## PtRh2Co8 [#12]
DFT (r2SCAN) results
atomic volume: 12.0 Å3/atom

## Dy4Po3S4 [#12]
r2SCAN+rVV10 results
atomic volume: 28.0 Å3/atom

## VCo3Se4 [#160]
DFT (r2SCAN) results
atomic volume: 20.9 Å3/atom

## IrRbF5 [#15]
DFT (r2SCAN) results
atomic volume: 16.6 Å3/atom

## Au4Cu3Pd [#123]
DFT (r2SCAN) results
atomic volume: 14.9 Å3/atom

## GaFeSc [#38]
DFT (r2SCAN) results
atomic volume: 15.8 Å3/atom

## BaRu2C2 [Fddd]
DFT (r2SCAN) results
atomic volume: 14.8 Å3/atom

## TiMnLi4O6 [#5]
r2SCAN+U results
atomic volume: 8.5 Å3/atom

## lanthanum niobate [#36]
DFT (r2SCAN) results
atomic volume: 13.7 Å3/atom
measured: LaNbO4 (C2/c): volume = 13.85 Å³/atom (diffraction)

## Pt4CaSi2 [#136]
DFT (r2SCAN) results
atomic volume: 16.4 Å3/atom

## PaTl3Sb3S8 [#166]
r2SCAN+rVV10 results
atomic volume: 27.3 Å3/atom

## Ga12Zn6Ba [#166]
DFT (r2SCAN) results
atomic volume: 19.0 Å3/atom

## Ag2Cr3NbS8 [C2]
DFT (r2SCAN) results
atomic volume: 19.3 Å3/atom

## Pu2NCl3 [#72]
DFT (r2SCAN) results
atomic volume: 22.9 Å3/atom

## Sr3RhC4 [C2/m]
DFT (r2SCAN) results
atomic volume: 18.7 Å3/atom

## BeTl3Cl5 [#140]
r2SCAN+rVV10 results
atomic volume: 26.1 Å3/atom

## CuPd8Y3 [#160]
DFT (r2SCAN) results
atomic volume: 18.0 Å3/atom

## Au4AgSr2Si3 [#115]
DFT (r2SCAN) results
atomic volume: 20.7 Å3/atom

## orthorhombic perovskite terbium orthoferrite
r2SCAN+U results
atomic volume: 11.3 Å3/atom
measured: volume = 11.39 Å³/atom (diffraction)

## V4AlSe8 [#216]
DFT (r2SCAN) results
atomic volume: 20.4 Å3/atom

## Sc4Fe2In5 [P2/m]
DFT (r2SCAN) results
atomic volume: 20.8 Å3/atom

## Sc5ZrAs6 [C2/m]
DFT (r2SCAN) results
atomic volume: 20.4 Å3/atom

## NiAsP [#198]
DFT (r2SCAN) results
atomic volume: 14.6 Å3/atom

## FeTi3B7 [#63]
DFT (r2SCAN) results
atomic volume: 8.6 Å3/atom

## Pt12RuNi3 [#123]
DFT (r2SCAN) results
atomic volume: 14.5 Å3/atom

## Na2UO15I4 [#5]
DFT (r2SCAN) results
atomic volume: 16.4 Å3/atom

## Pt4Cu3B3 [I-43d]
DFT (r2SCAN) results
atomic volume: 11.8 Å3/atom

## SnSc6Se4 [#63]
DFT (r2SCAN) results
atomic volume: 21.6 Å3/atom

## Sr2CaBi2 [Ibam]
r2SCAN+rVV10 results
atomic volume: 39.4 Å3/atom

## ZrRb2Cl4F2 [#12]
r2SCAN+rVV10 results
atomic volume: 24.6 Å3/atom

## La5SbP4 [#12]
r2SCAN+rVV10 results
atomic volume: 29.0 Å3/atom

## NiSbAsO6 [#163]
r2SCAN+U results
atomic volume: 10.6 Å3/atom